Simulation summary

- AuAlI4 (space group R-3m): PBE+D3(BJ) average volume per atom 31.0 Å³/atom
- AlGaIn₂O₆ (space group Cm, monoclinic): MACE-MPA-0 (machine-learned potential) bulk modulus K 145 GPa
- Sn₂ZnMgO₆ (space group R3, rhombohedral), +1.5% biaxial strain in the (0001) plane: rigid-ion Morse (force field) average volume per atom 11.6 Å³/atom
- zuktamrurite (iron diphosphide): PBEsol a-axis length 4.919 Å, lattice parameter b 5.581 Å, length of lattice vector c 2.684 Å, crystal density 5.308 g/cm3, average nearest-neighbor distance 2.214 Å [experiment: a = 4.99 Å (oP6, on the paper's own axes), density 5.07 g/cm³ (X-ray)]
- IrCo (space group Pm), -1% biaxial strain in the (010) plane: PET-OMat-S (machine-learned potential) average volume per atom 12.7 Å³/atom
- Ge₂COS (space group Cc, monoclinic), +0.75% biaxial strain in the (001) plane: PBE0@PBE calculated lowest direct bandgap 3.232 eV
- cubic sodium sulfide, +1% biaxial strain in the (001) plane: PBE0@PBE calculated band gap Eg 4.01 eV
- cubic titanium hydride: PBE (remark: doubtful: the cell is unstable against strain in DFT) elastic constant C11 120.1 GPa, elastic constant C12 150.9 GPa, elastic constant C44 -15.66 GPa
- Al₂InScN₄ (space group P2/m, monoclinic), +2.4% shear strain between [001] and [010]: PBEsol calculated band gap Eg 1.78 eV
- MgNiO2 (space group C2/m): PBE (remark: doubtful) lowest ω_opt(Γ) (< 0 if imaginary) 167.6 cm⁻¹
- Cs2RbI3 (space group I4/mmm): PBE conduction-band effective mass 0.36 mₑ
- ordered RbI₀.₅Br₀.₅ (space group P4/mmm, tetragonal), on the lattice of Cs2IBr: PBE average nearest-neighbor distance 3.901 Å, average of the 14 shortest interatomic distances from the Rb site 4.187 Å
- zinc-blende BeSe (space group F-43m), +2% uniaxial strain along [110]: PBEsol lowest ω_opt(Γ) (< 0 if imaginary) 492.7 cm⁻¹, average high-frequency dielectric constant 6.112, orientationally averaged refractive index in the long-wavelength limit 2.472 [experiment: unstrained BeSe (F-43m): electronic permittivity 6.1]
- KBiHf2O6 (space group Amm2), +0.8% biaxial strain in the (001) plane: PBE hole effective mass (harmonic mean over directions) 1.832 mₑ, strain energy Es 1.505 meV per atom, avg. in-plane stress (+ = tension) 2.279 GPa
- rock salt barium sulfide: LDA average volume per atom 30.9 Å³/atom [experiment: volume 32.58 Å³/atom (diffraction)]
- ordered Ga₀.₅Al₀.₅P (space group R3m, rhombohedral), on the lattice of InAlP2: PET-OMat-S (machine-learned potential) (remark: without LO-TO splitting) ω_max(Γ) 368 cm⁻¹
- GaInSbAs (space group Cm, monoclinic): r2SCAN+D3(BJ) average volume per atom 28.2 Å³/atom
- δ-molybdenum mononitride (space group P6₃mc, hexagonal), +1% biaxial strain in the (0001) plane: PBE mean density of states in a window of roughly ±0.4 eV centred on EF 0.391 states/eV per atom
- ordered Ge₀.₇₅Si₀.₂₅ (space group P3̄m1, trigonal), +2% biaxial strain in the (11-20) plane: Tersoff (force field) lowest ω_opt(Γ) (< 0 if imaginary) 73.81 cm⁻¹
- CuPt-ordered In₀.₅Ga₀.₅Sb: PBE N(EF) 0.018 states/eV per atom
- Co₉NbTaTi (space group Amm2, orthorhombic), +2% uniaxial strain along [100]: SevenNet-0 (machine-learned potential) strain energy Es 1.419 meV per atom, uniaxial normal stress (compression negative) 1.917 GPa
- 3R-ScAgO₂: PBEsol average volume per atom 13.6 Å³/atom
- Pd₄GeV (space group P6̄m2, hexagonal): PBEsol ΔEf -0.25 eV per atom
- Gd₂Mg₃Ca₃ (space group R3̄m, rhombohedral), +2.4% biaxial strain in the (0001) plane: PBEsol a-axis length 5.726 Å, length of lattice vector c 27.28 Å, crystal density 3.265 g/cm3, average nearest-neighbor distance 3.268 Å, shortest Ca–X distance (X in the first shell) 3.448 Å, longest Ca bond length in the first coordination shell 3.883 Å